With GW (G0W0 from PBE), we obtain for rock-salt thallous iodide (+1% (001) biaxial strain, out-of-plane dimension fixed) a computed bandgap energy of 3.41 eV. In the lab, unstrained TlI (Cmcm) shows a band gap of 2.8 eV.
Calculations on chalcopyrite magnesium silicon diphosphide with HSE06@PBE yield a computed bandgap energy of 1.93 eV. Experiment gives MgSiP2 (I-42d) a band gap of 2.34 eV (chalcopyrite, UV-vis-NIR transmittance).
With r2SCAN+rVV10, we obtain for trigonal SnSTe (P3m1) a computed bandgap energy of 0.00 eV.
Calculations on A-type Y2O3 (P-3m1) (+1% biaxial strain in the (11-20) plane) with PBE0@PBE yield a computed bandgap energy of 6.71 eV. Measurements on unstrained Y2O3 (cubic, Ia-3) find a band gap of 5.6 eV.
With GLLB-SC, we obtain for orthorhombic ordered In0.75Al0.125Ga0.125S (Amm2) (biaxially strained by -1.2% in the (010) plane) a computed bandgap energy of 1.52 eV.
With GLLB-SC, we obtain for monoclinic Cd6Se5Te (Cm) (biaxially strained by +0.75% in the (010) plane) a computed bandgap energy of 0.94 eV.
Calculations on orthorhombic yttrium monoaluminate (YAlO3) (Imma) (uniaxially strained by +1.5% along [001], zero transverse strain) with HSE06@PBE yield a computed bandgap energy of 6.19 eV.
With HSE06 hybrid DFT, we obtain for SrCdH4 (Cmc21) (at 2 GPa) a computed bandgap energy of 2.24 eV.